DFT results

Task: estimate the LDA result for rock-salt SnSe.
Answer: bulk modulus 59 GPa
Experiment gives SnSe (alpha-SnSe, GeS type, orthorhombic Pnma) a bulk modulus of 31.1 GPa (synchrotron powder XRD in DAC).

Q: What does LDA give for PbCd3Se4 (space group Cm) (+1.2% biaxial strain in the (100) plane) (remark: doubtful: the k-points may have missed a band edge, or a crossing of bands)?
A: The mean electron effective mass is 0.28 electron masses.

Q: What does LDA give for rhombohedral PbSnI4 (space group R-3m, No. 166)?
A: The bulk modulus is 17 GPa.

Task: estimate the SevenNet-0 (machine-learned potential) result for monoclinic InGa2AlSb4 (space group Cm, No. 8).
Answer: lowest optical phonon at the zone centre (negative if imaginary) 41.94 cm⁻¹

Task: estimate the MACE-MPA-0 (machine-learned potential) result for In3GaAl2Sb6 (space group P-4m2).
Answer: volume 32.8 Å³ per atom

Q: What does MACE-MPA-0 (machine-learned potential) give for orthorhombic Rh5Ga2As (space group Pbam, No. 55) (+1.5% biaxial strain in the (100) plane, other dimensions held)?
A: The energy relative to the unstrained cell is 8.632 meV/atom and the mean in-plane stress, positive in tension is 6.136 GPa.

Q: What does PBEsol give for hcp Ti (+2.4% biaxial strain in the (0001) plane)?
A: The lattice constant a is 2.966 Å, the lattice constant c is 4.493 Å, the density is 4.644 g/cm³, the mean distance to the nearest neighbour is 2.825 Å, the shortest distance from Ti to its first shell of neighbours is 2.825 Å and the longest distance from Ti to its first shell of neighbours is 2.966 Å.
In experiments on unstrained Ti (A3 (hcp), P63/mmc), a = 2.95, c = 4.688 Å. In experiments on unstrained Ti (α, hcp, P63/mmc), the density is 4.51 g/cm³ (293 K).

Q: What does PET-OMat-S (machine-learned potential) give for orthorhombic AgLi2F3 (space group Immm, No. 71) (at 4.5 GPa)?
A: The volume is 10.6 Å³ per atom.

Q: What does PBE give for Fe7Mn (space group Cmmm)?
A: The net magnetic moment is 2.01 μB per atom.

Q: What does MACE-MPA-0 (machine-learned potential) give for hexagonal Cd2In2O5 (space group P63/mmc, No. 194)?
A: The formation energy is -1.43 eV per atom.

Q: What does r²SCAN give for rhombohedral FeLa2BiO6 (space group R-3, No. 148) (-0.8% uniaxial strain along [1-100])?
A: The volume is 14.5 Å³ per atom.

Task: estimate the PBEsol result for trigonal Cd7ZnSe8 (space group P3m1, No. 156) (+3.6% shear strain between [11-20] and [0001]).
Answer: calculated band gap 0.51 eV